Computed values

ilmenite-type sodium bismuthate by strained cells' levels (r²SCAN, without spin-orbit coupling) => deformation potential constant for holes 1.6 eV
montroydite (mercuric oxide) by r²SCANh => calculated minimum direct band gap 2.78 eV, calculated energy gap including spin-orbit interaction 2.39 eV, ρ 10.77 g/cm3, E_compound − E_competing phases -362 meV atom⁻¹; vs expt.: band gap = 1.9 eV (powder), density = 11.1 g/cm³ (montroydite, orthorhombic, 277 K)
FeZr₂Ge₂ (space group C2/m) by r²SCAN => site magnetic moment (max.) 2.23 μB, μ_0M 0.00 T, absolute spin polarisation at the Fermi level 0.00 %, E(lowest non-FM order) − E(FM) -50 meV per magnetic atom
NbCsOBr₄ (space group C2) by G₀W₀@r²SCAN => onset energy of fast electron-initiated impact ionization (G0W0) 9.11 eV, calculated G₀W₀ bandgap E_g entering the impact ionisation rates 4.31 eV, hole energy at the onset of rapid impact ionization from G₀W₀ 13.4 eV, G0W0 quasiparticle lifetime of electrons 15 eV above the conduction band minimum 1.82 fs